Simulation summary

- Na2HgO2 [I4/mmm, No. 139]: PBE CBM effective mass 0.55 m₀
- rhombohedral Al4C3, +3% (11-20) biaxial strain: MACE-MPA-0+D3(BJ) (machine-learned potential) volume per atom 11.8 A^3/atom [experiment: unstrained Al4C3 (R-3m): volume 11.42 Å³/atom (diffraction)]
- NbMoNi6 [P-6m2, No. 187]: r2SCAN+rVV10 (remark: doubtful: it includes the strain energy of another functional's geometry) formation energy -0.14 eV atom⁻¹
- Nowotny–Juza LiZnP, uniaxially strained by +1% along [001], zero transverse strain: PBEsol static εr 15.3 [experiment: unstrained LiZnP (zincblende, F-43m): static permittivity 9.6]
- body-centered cubic Sr, +1.6% (001) biaxial strain: PBEsol+D3(BJ) mean density of states in a window of roughly ±0.2 eV centred on EF 1.150 states/eV per atom
- NiFe [P4mm, No. 99], -1.5% (001) biaxial strain: PBEsol net magnetization 1.59 μB/atom [experiment: unstrained Fe0.5Ni0.5 (alloy, Fm-3m): saturation moment per atom 1.65 μB (magnetisation)]
- Pb2ZrSnO6 [P4/mmm, No. 123], under 8 GPa: HSE06@PBE calculated band gap Eg 3.59 eV
- Pb2SeTe, sheet: HSE03 calculated smallest direct gap 1.241 eV
- InB4Sb5 [Cm]: LDA formation energy 0.42 eV atom⁻¹
- TiWAl6 [C2/m, No. 12], +3% axial strain in the [010] direction: PBEsol volume per atom 15.3 A^3/atom
- LaScF6 [P2/m, No. 10]: PBE calculated smallest direct gap 4.838 eV
- Sn2GeSi [Pm, No. 6], -3% axial strain in the [001] direction: r²SCAN E_strain 9.356 meV/atom, uniaxial stress (tension positive) -3.572 GPa
- InScO3 [R3c, No. 161], under 15 GPa: PBEsol volume per atom 11.3 A^3/atom
- Pb3STe2 [I4/mmm, No. 139]: HSE03 calculated smallest direct gap 0.610 eV
- InGa2AlAs4 [R3m, No. 160], -3% axial strain in the [0001] direction: PBE E_strain 8.060 meV/atom, uniaxial stress (tension positive) -3.368 GPa
- β-Si3N4, +3% (11-20) biaxial strain: LDA CBM effective mass 0.49 m₀ [experiment: Si3N4 (amorphous): electron mass 0.5 m_e (film, approximate value)]
- ScInN2 [P4/mmm, No. 123]: PET-MAD-S 1.6 (machine-learned potential) ΔE vs. P2/m order 18.15 meV/atom
- SnHfS4, sheet: rSCAN harmonic mean of the directional hole effective masses 0.331 m₀
- CdZnS2 [P-4m2, No. 115], under 4.5 GPa: r²SCAN (remark: without LO-TO splitting) highest Γ-point phonon frequency 333 cm⁻¹
- BiSb3Se2Te4, two-dimensional structure, -0.5% in-plane biaxial strain: HSE06@PBE calculated smallest direct gap 1.361 eV
- GeSbSe [Pnna, No. 52]: PBE+D3(BJ) volume per atom 28.8 A^3/atom
- CsRbH2 [R-3m, No. 166]: PBE volumetric mass density 3.007 g cm⁻³, average nearest-neighbor distance 3.094 Å, cell length a 4.407 Å, cell parameter along the c axis 21.71 Å, ⟨d⟩ from the H site to its 6 NNs 3.123 Å
- CaCdCl4, two-dimensional structure: PBE valence band maximum below the vacuum level 8.01 eV
- MnPd [P-6m2, No. 187]: PBEsol (remark: not the ground state) DOS at the Fermi level 0.554 states/eV per atom, electron spin polarization in an energy window around EF -40.00 %, highest spin moment of any atom 3.611 Bohr magnetons, energy relative to the CsCl-type phase 163.6 meV/atom [experiment: MnPd (CuAuI type, P4/mmm): ordered moment 4.4 μB (for Mn, 298 K, neutron diffraction)]